Simulation summary

When tetragonal CaY$_{2}$Zn$_{2}$ (No. 127) is calculated with LDA, the DOS within ~0.2 eV of E$_{F}$ is 1.256 states/eV per atom. When the I$_{\mathrm{Te}}$ defect (site 3 of 5) in a sheet of In$_{2}$Ga$_{4}$Te$_{5}$Se (1 in every 15 substituted) is calculated with TASK (remark: doubtful), the work function is 3.1 eV. We ran optB88-vdW on a monoclinic IrRhAl$_{4}$(010) slab (No. 12) (5.4 Å thick film) (remark: doubtful) and found that its DOS within ~0.2 eV of E$_{F}$ is 0.618 states/eV per atom. When a monoclinic Hg$_{2}$ZnSeTe$_{2}$(010) slab (No. 8) (4.4 Å thick film) is calculated with GGA-PBEsol, the electron affinity χ is 3.7 eV. When the neutral V$_{\mathrm{W}}$ defect (site 2 of 2) in tetragonal NbW$_{3}$Si$_{8}$ (No. 123) (simulation box of 48 atoms) is calculated with r²SCAN, the average outward displacement of the defect's nearest neighbors is -0.042 Å and the maximum atomic displacement in the host lattice is 0.052 Å. When the Mo$_{\mathrm{Zr}}$ defect (next to 12 Cr, 3 Ta and 1 Zr) in monoclinic Zr$_{3}$TaCr$_{8}$ (No. 8) (1 in every 9 substituted) is calculated with MS-B86bl (remark: doubtful: it includes the strain energy of another functional's geometry), the ΔE$_{sub}$ is 0.4 eV. When the (11-20) surface of ScInSe2 (R-3m) (3.9 Å film) is calculated with LDA (remark: doubtful: it includes the strain energy of another functional's geometry), the surface energy per unit area is 0.5 J/m2. When the Hg$_{\mathrm{Al}}$ defect in chalcopyrite CuAlSe$_{2}$ (1 in every 8 substituted) is calculated with LDA, the calculated largest E$_{g}$ near the Fermi energy is 0.975 eV and the calculated gap between the highest occupied and lowest unoccupied levels is 0.000 eV. Measurements on undoped CuAlSe2 (I-42d) find a band gap of 2.67 eV (295 K). When GeSeTe (Pmm2) is calculated with rVV10, the V/N is 30 Å³/atom. When Rb2PdF3Cl (Amm2) is calculated with r²SCAN (remark: doubtful), the directionally averaged hole effective mass (harmonic mean) is 2.083 m_e. We ran r²SCAN on tetragonal BaFeCoP$_{2}$ (No. 119) and found that its a is 3.740 Å and its c is 12.59 Å. When a tetragonal AgCu$_{5}$Zn$_{4}$(110) slab (No. 123) (8.3 Å thick film) is calculated with GGA-PBEsol (remark: doubtful: the cells may differ in a second way, such as a distortion that only some of them made, so their differences needn't come from the stated change), the work function is 4.6 eV. We ran HLE16 on the Br$_{\mathrm{O}}$ defect (next to 2 Al and 1 V) in orthorhombic AlVO$_{4}$ (No. 30) (1 in every 16 substituted) and found that its net spin magnetization integrated over the cell is 1.001 μB and its maximum atom-resolved spin moment is 1.363 μB. We ran GGA-PBEsol on the Sc$_{\mathrm{Zr}}$ defect (site 2 of 2) in trigonal Hf$_{2}$Zr$_{3}$CrN$_{6}$ (No. 164) (1 in every 9 substituted) and found that its a is 3.176 Å, its c is 15.17 Å, its average bond length at the dopant site (6 nearest neighbors) is 2.236 Å and its ΔV/V (per-atom volumes) is -0.329 %. We ran LDA on a thin film exposing the (10$\bar{1}$0) face of Mg$_{5}$Bi (film thickness ca. 8 Å, Miller–Bravais indices {11-20} in the hexagonal parent, Al substitution at the outermost Mg positions) and found that its work function is 4.0 eV. When WPd4 (I4/m) is calculated with LDA, the DOS within ~0.2 eV of E$_{F}$ is 0.761 states/eV per atom. When the Eu$_{\mathrm{La}}$ defect in monoclinic Ba$_{2}$LaNbO$_{6}$ (No. 12) (1 in every 4 substituted) is calculated with GGA-PBEsol, the a is 10.40 Å, the b is 6.020 Å, the c is 6.107 Å, the average bond length at the dopant site (6 nearest neighbors) is 2.306 Å and the ΔV/V (per-atom volumes) is -1.044 %. When tetragonal FeB (No. 141) is calculated with OFR2, the calculated band gap is 0.0 eV. In the lab, FeB (Pnma) shows a band gap of 0 eV (a metal, no gap). We ran HSE06+SOC on the Ni$_{\mathrm{Rh}}$ defect in a sheet of RhSbS$_{3}$ (1 in every 8 substituted) (remark: doubtful) and found that its electron affinity χ is 5.6 eV. When a trigonal NiBiTe(11$\bar{2}$0) slab (No. 156) (4.0 Å thick film) is calculated with r²SCAN, the mean nearest-neighbour (NN) spacing is 2.495 Å, the film thickness measured between the outermost atomic centers is 2.354 Å and the separation of the closest pair of atoms is 2.461 Å. We ran HSE on I substituting for Te (next to 1 Al and 2 In) in AgIn4AlTe8 (P-42m) (12.5% I) and found that its calculated largest E$_{g}$ near the Fermi energy is 0.597 eV and its calculated gap between the highest occupied and lowest unoccupied levels is 0.000 eV. When a rhombohedral CsBrF$_{6}$(11$\bar{2}$0) slab (No. 166) (14.4 Å thick film) is calculated with GGA-PBEsol, the ionization energy is 8.0 eV. When the neutral As$_{\mathrm{In}}$ defect (next to 3 As and 1 P) in orthorhombic In$_{5}$Ga$_{2}$P$_{2}$As$_{5}$ (No. 44) (28 atoms per supercell, pure elements as reference) is calculated with GGA-PBEsol, the E$_{form}$ is 1.6 eV. We ran LDA on a tetragonal CoTi$_{2}$Ge$_{2}$(100) slab (No. 127) (9.1 Å thick film) (remark: doubtful: it includes the strain energy of another functional's geometry) and found that its surface energy per unit area is 2.2 J/m2.